OFR2 run on 2H-BaNiO3 (space group P63/mmc), -2% uniaxial strain along [0001] finished: volume per atom = 12.8 A^3/atom; vs observed: unstrained BaNiO3 (P63/mmc): volume = 13.20 Å³/atom (diffraction)
LAK run on Ta3Ru (space group Pm-3n, No. 223) finished: volume per atom = 17.6 A^3/atom
HSE06 run on Ag2CuSn (space group P4/mmm, No. 123) finished: volume per atom = 17.8 A^3/atom
r2SCAN run on ZrCuPdAl (space group F-43m, No. 216) finished: volume per atom = 15.8 A^3/atom
Stillinger-Weber (force field) run on CdZn3Se2Te2 (space group Pm, No. 6) finished: volume per atom = 26.8 A^3/atom
rVV10 run on Zn3InAlS6 (space group R3m, No. 160) finished: volume per atom = 21.1 A^3/atom
optB88-vdW run on LaPdZn2 (space group R3m, No. 160) finished: volume per atom = 21.3 A^3/atom
TM run on beta-CoAl finished: volume per atom = 11.2 A^3/atom
r2SCAN run on Ta6PtSn (space group Pm-3, No. 200) finished: volume per atom = 17.9 A^3/atom
MACE-MPA-0 (machine-learned potential) run on Hg2MnZnS2Se2 (space group P1, No. 1) finished: volume per atom = 25.7 A^3/atom
PET-MAD-S 1.6 (machine-learned potential) run on TiTaCuC (space group R3m, No. 160) finished: volume per atom = 13.1 A^3/atom
PBEsol run on Sr2InO3H (space group I4mm, No. 107) finished: volume per atom = 15.5 A^3/atom